Ta-Al-W compound Ta4AlW5 [P4/mmm, #123], (001) biaxial strain, ε = +1% by r²SCAN => unit-cell parameter a 3.310 Å, lattice constant c 15.26 Å, ρ_calc 16.59 g/cc, mean nearest-neighbor separation 2.780 Å, minimum first-shell distance around W 2.693 Å, longest center-to-vertex distance in the W coordination polyhedron 3.310 Å
ordered ZnSe0.25S0.5Te0.25 [Cm, #8] by LDA (remark: doubtful: it includes the strain energy of another functional's geometry) => enthalpy of mixing ΔH_mix from the Cm end members Zn4S3Te and Zn4Se3Te 8.587 meV/atom
ordered BeHg0.5Zn1.5O3 [P3m1, #156] by MACE-MPA-0 (machine-learned potential) => formation energy per atom -1.61 eV/atom
palladium cobalt nickel germanide (Pd2Co5NiGe4) [Fmm2, #42] by PBEsol => lowest zone-centre optic mode frequency (negative when imaginary) 43.75 cm-1
Al2SeS [P3m1] by LDA => V/N 22.3 Å³ per atom
W-Al compound WAl [Cmcm, #63] by HSE06 => formation energy per atom 0.10 eV/atom
BiSbO4 [P1, #1] by HSE06 (remark: doubtful: it includes the strain energy of another functional's geometry) => enthalpy of mixing ΔH_mix from the C2/c end members BiO2 and SbO2 -2.386 meV/atom
YCu2P2 [P-3m1] by PBEsol => bulk resistivity at room temperature 13.2 μΩ-cm
ordered In0.5GaAl0.5NSb [Pm, #6] by PET-MAD-S 1.6 (machine-learned potential) => formation energy per atom -0.15 eV/atom
GaAl2B2As5 [R3m, #160] by HSE06 => calculated bandgap energy 1.06 eV
zirconium lead oxide (ZrPbO4) [I4_1/a, #88] by HSE06 (remark: doubtful: it includes the strain energy of another functional's geometry) => formation energy per atom -2.17 eV/atom
barium magnesium silicide (Ba2MgSi) [Amm2, #38] by vdW-DF2 => formation energy per atom -0.24 eV/atom
ordered BeMgSe0.5Te1.5 [R3m, #160] by r²SCAN => formation energy per atom -0.81 eV/atom
barium strontium zirconium oxide (Ba2Sr4ZrO8) [I4/mmm, #139] by PBEsol => electron effective mass 0.64 m_e
ordered Ta0.5Nb0.5Pt [C2/m, #12], (001) biaxial strain, ε = +0.8% by PET-MAD-S 1.6 (machine-learned potential) (remark: without LO-TO splitting) => highest Γ-point phonon frequency 244 cm-1
AlB2P3 [P3m1, #156] by PBEsol (remark: doubtful: it relaxed to a cell whose proportions differ from the given one's by over 8%) => V/N 14.2 Å³ per atom
Zn2ZrN2 [P-3m1] by r²SCAN+SOC => formation energy per atom -0.69 eV/atom
CuAuZnPbSe4 [I-4, #82] by PBEsol => formation energy per atom -0.22 eV/atom
w-BAs by GFN1-xTB (tight binding) => V/N 13.1 Å³ per atom; vs expt.: BAs (F-43m): volume = 13.63 Å³/atom (diffraction)
Sr-Os-Ga compound Sr2OsGa [R3m, #160] by PBEsol => lowest zone-centre optic mode frequency (negative when imaginary) 77.24 cm-1, e-ph resistivity at 300 K (I ∥ ab) 26.23 μΩ-cm, e-ph resistivity at 300 K (I ∥ c) 30.37 μΩ-cm, electron-phonon interaction constant lambda 0.250, electron mean free path λ (300 K) 8.444 nm
Ni2SnIn [P4/mmm] by SevenNet-l3i5 (machine-learned potential) (remark: without LO-TO splitting) => highest Γ-point phonon frequency 159 cm-1
cesium rubidium gallium fluoride (Cs2RbGaF6) [Fm-3m, #225] by DD-RSH-CAM => calculated direct band gap 12.65 eV
LiMg2NTe [P4/mmm, #123] by optB88-vdW (remark: without LO-TO splitting) => highest Γ-point phonon frequency 494 cm-1
Cd2Si2AsN3 [C2, #5] by PET-OMat-S (machine-learned potential) (remark: doubtful: it relaxed to a cell whose proportions differ from the given one's by over 8%) => V/N 15.6 Å³ per atom